Task: estimate the DFT-PBEsol result for Sr<sub>3</sub>AsFBr<sub>2</sub> in P4/mmm (remark: without LO-TO splitting).
Answer: highest optical phonon frequency at Γ 195 cm⁻¹

Task: estimate the DFT-r2SCAN result for tetragonal SiS2 in I-42d (+0.5% uniaxial strain along [100]) (remark: without LO-TO splitting).
Answer: highest optical phonon frequency at Γ 546 cm⁻¹
As measured, unstrained SiS2 (bulk chain structure of edge-sharing tetrahedra, Ibam) has a highest zone-centre phonon of 630 cm⁻¹ (Raman).

Task: estimate the DFT-r2SCAN result for PbZnSSe in P3m1 (remark: without LO-TO splitting).
Answer: highest optical phonon frequency at Γ 315 cm⁻¹

Q: What does PET-MAD-S 1.6+D3(BJ) (machine-learned potential) give for rutile PbO<sub>2</sub> (remark: without LO-TO splitting)?
A: The highest optical phonon frequency at Γ is 650 cm⁻¹.
Measurements on PbO2 (P42/mnm) find a highest zone-centre phonon of 653 cm⁻¹ (Raman).

Task: estimate the DFT-HSE06 result for intermetallic NbMo<sub>3</sub> in Immm (at 8 GPa) (remark: without LO-TO splitting).
Answer: highest optical phonon frequency at Γ 292 cm⁻¹

Q: What does DFT-r2SCAN give for TiSiC<sub>2</sub> in P-4m2 (+2% uniaxial strain along [001], other dimensions held) (remark: without LO-TO splitting)?
A: The highest optical phonon frequency at Γ is 812 cm⁻¹.

Task: estimate the HISS result for intermetallic MgYZn<sub>4</sub> in Immm (remark: without LO-TO splitting).
Answer: highest optical phonon frequency at Γ 226 cm⁻¹

Q: What does PET-OMat-S (machine-learned potential) give for Nb3Pd2 in I4/mmm (remark: without LO-TO splitting)?
A: The highest optical phonon frequency at Γ is 221 cm⁻¹.